First-principles data

crystal  symmetry  case  expt.  theory  calculated smallest direct gap [eV]
KO₄Cl  -  (001)-oriented film, thickness of about 7 Å, with substitution of the outermost O by Se  -  HSE06@PBE  2.362
ScAl₃N₄  P3m1  -  -  HSE06  4.279
GeSiO₄  C2  (001) slab, slab thickness = 12.7 Å  -  GGA-PBEsol  2.885
TlBiSeTe  R3m  -  -  PBE0@PBE  0.909
SbPbAsO₆  P312  (112̄0) slab, slab thickness = 10.4 Å  -  HSE06@PBE  4.039
BiSbS₃  P2₁/m  two-dimensional structure, 3-layer  -  r2SCAN+D3(BJ)-ATM  1.062
Ba₂SnO₄ (dibarium stannate)  -  (001)-oriented film, thickness of about 13 Å, with substitution of the outermost Ba by Pb  -  LDA  2.811
Si (elemental silicon)  -  -  smallest direct gap 3.4 eV (298 K, at Γ)  LDA  2.535
Ge2Si3  C2/m  (100) surface, 5.7 Å film, hydrogen-capped  -  HSE06@PBE  2.301
BaSnF₆ (barium hexafluorostannate)  R3̄  (112̄0) slab, slab thickness = 7.6 Å  -  r²SCAN  6.064
PtPdSe₂S₂  P2₁/c  (001) slab, slab thickness = 5.6 Å  -  TPSS  1.071
InAlPSb  R3m  (112̄0) slab, slab thickness = 10.8 Å  -  HSE06@PBE  1.415
Pt₃S₂Se₄  C2/m  two-dimensional structure, 2-layer  -  rev-vdW-DF2  0.586
rutile TiO2  P42/mnm  -  smallest direct gap 3.2 eV (rutile)  HSE06  3.311
KSbS₂  C2/c  (001) slab, slab thickness = 8.9 Å  bulk KSbS2 (C2/c): band gap 1.67 eV (polycrystal, 300 K, database entry flagged as not calculated)  HSE06@PBE  2.169
akimotoite (magnesium metasilicate)  R3̄  (0001) slab, slab thickness = 4.6 Å  bulk MgSiO3 (enstatite, Pbca): band gap 8.8 eV (300 K, normal-incidence specular reflectance)  HSE06@PBE  4.801